First-principles data

cubic Al3Ag (Pm-3m), using the CuAl3 cell parameters / PET-MAD-S 1.6 (machine-learned potential) / bulk modulus B: 157 GPa
trigonal selenium (P3_221) / PBEsol / bulk modulus B: 29 GPa; vs lab value: bulk modulus = 7.9 GPa (hexagonal, piston displacement)
trigonal Zn6S5Te (P3m1) / Stillinger-Weber (force field) / bulk modulus B: 105 GPa
rhombohedral FeSc2CaO6 (R-3) / MACE-MPA-0 (machine-learned potential) / bulk modulus B: 76 GPa
hexagonal magnesium oxide (P6_3mc) / rigid-ion Morse (force field) / bulk modulus B: 122 GPa; vs lab value: MgO (Fm-3m): bulk modulus = 163.1 GPa (experimental value quoted from Sinogeikin and Bass)
gallium nitride / PBEsol / bulk modulus B: 193 GPa; vs lab value: bulk modulus = 193 GPa (hexagonal, isotropic Voigt average from measured single-crystal stiffnesses)
trigonal Ti2SSe3 (P3m1) / PBE+D3(BJ) / bulk modulus B: 45 GPa
monoclinic Sn2Au5Ag (Pm) / MACE-MPA-0 (machine-learned potential) (remark: doubtful: it relaxed to a cell whose proportions differ from the given one's by over 8%) / bulk modulus B: 49 GPa
cubic PbHfSr2O6 (Fm-3m) / SevenNet-0 (machine-learned potential) / bulk modulus B: 134 GPa
fcc strontium / PBEsol / bulk modulus B: 13 GPa; vs lab value: bulk modulus = 11.6 GPa (fcc)
CdI2-type magnesium bromide / PBE+rVV10L / bulk modulus B: 17 GPa
C (Fd-3m) / r2SCAN / bulk modulus B: 454 GPa; vs lab value: bulk modulus = 420 GPa (diamond, single crystal)
trigonal SnSi5 (P3m1) / GFN1-xTB (tight binding) / bulk modulus B: 76 GPa
Cd2SSe (R-3m) / PBEsol / bulk modulus B: 78 GPa
GaBP2 (P-6m2) / rev-vdW-DF2 / bulk modulus B: 50 GPa
cubic rubidium hydride (Fm-3m), using the KH cell parameters / PBE / bulk modulus B: 22 GPa; vs lab value: unstrained RbH (6-coordinated): bulk modulus = 10 GPa